First-principles data

| compound | space group | theory | remark | result | lab value |
|---|---|---|---|---|---|
| cotunnite-type BaBrCl | - | HSE06 hybrid DFT | - | calculated least direct gap 6.03 eV; calculated band gap with spin-orbit coupling 5.88 eV | - |
| orthorhombic Dy1 Na1 O6 Ti2 | Imm2 | r2SCAN+U | 4f levels left out | calculated least direct gap 3.03 eV | - |
| trigonal ordered Cd₀.₂Zn₀.₈S | P3m1 | HSE06 hybrid DFT | - | calculated least direct gap 2.57 eV; calculated band gap with spin-orbit coupling 2.54 eV | Cd0.2Zn0.8S (alloy, F-43m): band gap = 3.25 eV (film, 190 nm, optical absorption) |
| KInTe2 | I4/mcm | HSE06 hybrid DFT | - | calculated least direct gap 1.99 eV | - |